Simulation summary

monoclinic LiTi3O6 (Cm) by r2SCAN meta-GGA -> cell volume per atom 10.2 Å3/atom
triclinic Nb2SiTe4 (P-1) by r2SCAN+rVV10 -> cell volume per atom 25.9 Å3/atom
monoclinic InAsTe3 (P21/m) by r2SCANh -> cell volume per atom 31.1 Å3/atom
orthorhombic Rb2P3 (Fmmm) by r2SCAN+rVV10 -> cell volume per atom 31.2 Å3/atom [measured: volume = 31.77 Å³/atom (diffraction)]
Cd4Al6O12S (I-43m) by r2SCAN meta-GGA -> cell volume per atom 15.0 Å3/atom
orthorhombic FeCo5 (Cmmm) by r2SCAN meta-GGA -> cell volume per atom 11.0 Å3/atom
tetragonal Cu3TaSe4 (I-42m) by r2SCAN+rVV10 -> cell volume per atom 21.5 Å3/atom
body-centered tetragonal Sn (I4/mmm) by r2SCAN meta-GGA -> cell volume per atom 27.3 Å3/atom [measured: volume = 29.51 Å³/atom (diffraction)]
rhombohedral Sn5SbTe4 (R-3m) by r2SCAN+rVV10 -> cell volume per atom 30.9 Å3/atom
monoclinic ZnMnSi2O6 (C2/c) by r2SCAN+U -> cell volume per atom 11.5 Å3/atom
monoclinic Sc5SbSe5 (Cm) by r2SCAN meta-GGA -> cell volume per atom 22.8 Å3/atom
hexagonal ZrNbGa (P63/mmc) by r2SCAN meta-GGA -> cell volume per atom 18.3 Å3/atom
Sr2PbO4 (Cmce) by HSE06 hybrid DFT -> cell volume per atom 16.0 Å3/atom [measured: Sr2PbO4 (Pbam): volume = 15.47 Å³/atom (diffraction)]
tetragonal Ag3Ga3SiS8 (P-4) by HSE06 hybrid DFT -> cell volume per atom 22.1 Å3/atom
Ti5Al2C3 (R-3m) by r2SCAN meta-GGA -> cell volume per atom 13.1 Å3/atom
ZrNbSi (I4/mmm) by r2SCAN meta-GGA -> cell volume per atom 18.1 Å3/atom
LiCaMgSiN3 (C2/m) by r2SCAN meta-GGA -> cell volume per atom 11.6 Å3/atom
CoSnGe (F-43m) by r2SCAN meta-GGA -> cell volume per atom 17.0 Å3/atom
tetragonal KPd2Pb2 (I4/mmm) by r2SCAN meta-GGA -> cell volume per atom 27.1 Å3/atom
tetragonal HgTl5Te2 (I4/mcm) by r2SCAN meta-GGA -> cell volume per atom 32.7 Å3/atom
monoclinic Ag2CdGeSeS3 (Cm) by r2SCAN+rVV10 -> cell volume per atom 23.4 Å3/atom
trigonal Ga3SiCN3 (P3m1) by r2SCAN+rVV10 -> cell volume per atom 11.0 Å3/atom
orthorhombic CaZnSe2 (Pmn21) by r2SCAN+rVV10 -> cell volume per atom 23.7 Å3/atom
BaMg11Au (C2/m) by r2SCAN meta-GGA -> cell volume per atom 24.1 Å3/atom